How well do first-principles methods describe RuSiON5H12F7 (Pc)?

Volume
- calculated, r²SCAN+rVV10: 8.72 Å³/atom
- expt.: 8.91 Å³/atom (100 K, diffraction)